Computed values

Formula & Space group & System & Functional & Remark & Highest-frequency Γ mode without LO–TO splitting [1/cm] & experimental value \\
\hline
ZnSiO3 & C2/m & +1% uniaxial strain along [010] & GGA-PBE & without LO-TO splitting & 879 & - \\
VS2 (vanadium disulfide) & - & nanosheet, strained +1% along both in-plane axes & SevenNet-l3i5+D3(BJ) (machine-learned potential) & without LO-TO splitting & 466 & - \\
Sn6O & P-31m & - & GFN1-xTB (tight binding) & without LO-TO splitting & 357 & - \\
MoTiCN & P4/mmm & - & PET-OMat-S (machine-learned potential) & without LO-TO splitting & 548 & - \\
Au2AlSn & P-6m2 & - & revPBE & without LO-TO splitting & 187 & - \\
willemite-II silicon nitride & I-43d & pressure: 16 GPa & PW91 & without LO-TO splitting & 978 & Si3N4 (beta, P63/m) at ambient pressure: highest zone-centre phonon 1045 cm⁻¹ (ceramic, 300 K, micro-Raman) \\
CsCl-type ruthenium aluminide & - & +1.6% uniaxial strain parallel to [001] & revPBE & without LO-TO splitting & 304 & - \\
ordered GaP0.5As0.5 & P3m1 & fixed In2PAs cell & GFN1-xTB (tight binding) & without LO-TO splitting & 228 & - \\